HISS gives a neutral S vacancy in In3GaTe3S in Cm (32-atom cell) a calculated widest gap near the Fermi level of 0.334 eV and a calculated gap between filled and empty levels of 0.334 eV.
PBE0 predicts that a neutral Sb interstitial in LaPtSbO6 in P312 (54-atom cell) (remark: doubtful) has a calculated widest gap near the Fermi level of 2.071 eV.
r2SCAN gives molybdic anhydride in P1 a calculated widest gap near the Fermi level of 2.146 eV and a calculated gap between filled and empty levels of 2.146 eV. In experiments on MoO3 (orthorhombic alpha-MoO3, Pnma), the band gap is 3.2 eV.
r²SCAN+rVV10 predicts that S on the O site (4-fold site) in MoLa2O6 in I41/acd (1 in 24) has a calculated widest gap near the Fermi level of 1.667 eV and a calculated gap between filled and empty levels of 1.667 eV. As measured, MoLa2O6 (I41/acd) has an optical gap of 3.65 eV (at an unstated temperature, by reflection spectroscopy, on a powder).